## Zr₂RuIn (P4/mmm)
vdW-DF2 results
calculated energy band gap: 0.00 eV

## Ta3Nb3Pt2 (R32)
BLYP results
calculated energy band gap: 0.00 eV

## strontium disilicide (P6₃/mmc)
LDA results
calculated energy band gap: 0.00 eV
experimental value: SrSi2 (P4132): band gap 0.04 eV (infrared optical conductivity)

## Zn₄Se₃Te (Cm)
DD-RSH-CAM results
calculated energy band gap: 2.33 eV

## GeSi₅ (Imm2), external pressure of 2 GPa
HSE results
calculated energy band gap: 1.09 eV

## BaSrLa₂Pt₈ (Immm)
GGA-PBEsol results
calculated energy band gap: 0.00 eV

## Ti₃Si (Pm3̄n)
HSE results
calculated energy band gap: 0.00 eV

## Pt4Au (C2/m)
OFR2 results
calculated energy band gap: 0.00 eV

## In4GaPAs4 (Imm2), -2.4% uniaxial strain along [010], other dimensions held
HISS results
calculated energy band gap: 1.13 eV

## Hf₂NbIn (P4/mmm)
HSE12 results
calculated energy band gap: 0.00 eV

## CdPb₃S₃Se (R3m)
SOGGA results
calculated energy band gap: 0.67 eV

## MnGa₂ (P6/mmm)
HISS results
calculated energy band gap: 0.00 eV

## AlPS₂Se₂ (P1)
r²SCAN results
calculated energy band gap: 2.08 eV

## NaAg₂ScCl₆ (R3̄)
r²SCAN results
calculated energy band gap: 3.31 eV

## calcium zinc oxysulfide (P6₃mc), +1.5% strain applied along the [112̄0] axis
SCAN0 results
calculated energy band gap: 5.00 eV
experimental value: unstrained CaZnOS (P63mc): band gap 4.27 eV (powder, diffuse reflectance)

## PdPbF₆ (R3̄)
N12 results
calculated energy band gap: 1.63 eV

## Pd₂AuCu₃ (P4/mmm)
HSE results
calculated energy band gap: 0.00 eV

## Rb2LiBi (Cmcm), +2% biaxial strain in the (001) plane
DSH results
calculated energy band gap: 1.13 eV

## SbTe₂ (C2/m), keeping the AsTe₂ lattice
r²SCAN results
calculated energy band gap: 0.00 eV

## MgZrN2 (R-3m), +2% biaxial strain in the (0001) plane
HLE17 results
calculated energy band gap: 1.47 eV

## RbKPo (I4̄m2)
DD-r2SCANH+SOC results
calculated energy band gap: 2.58 eV

## Sn₃Ge₃Se₂Te₄ (Cm), external pressure of 1.5 GPa
HSE results
calculated energy band gap: 0.49 eV

## Sr₃InO (Pm3̄m), -2% (001) biaxial strain
HSE03 results
calculated energy band gap: 0.00 eV

## NiBi₂ (C2/m), +2.4% strain applied along the [001] axis
HSE results
calculated energy band gap: 0.00 eV

## K₂ScInI₄Br₂ (P1̄), keeping the Rb₂ScInI₄Br₂ lattice
AM05 results
calculated energy band gap: 2.06 eV

## Rb₄SSe (P4/mmm)
PBEsol+D3(BJ) results
calculated energy band gap: 1.99 eV

## Sn₅Si₂C (P3m1), external pressure of 8 GPa
GGA-PBEsol results
calculated energy band gap: 0.00 eV

## TiZrGe (Ima2), keeping the TiNbGe lattice
HSE results
calculated energy band gap: 0.00 eV

## wurtzite ZnSe (P63mc), +2% uniaxial strain along [1-100]
HSEsol results
calculated energy band gap: 2.24 eV
experimental value: unstrained ZnSe (P63mc): band gap 2.87 eV (single crystal, 15 K, optical transmission)

## Rb₃BAs₂ (C2/c), external pressure of 3 GPa
evGW@r2SCAN results
calculated energy band gap: 3.15 eV

## MgBi2F8 (C2/m)
HSE06+D3(BJ) results
calculated energy band gap: 6.25 eV

## PdInAgCu (P4mm)
HSE results
calculated energy band gap: 0.00 eV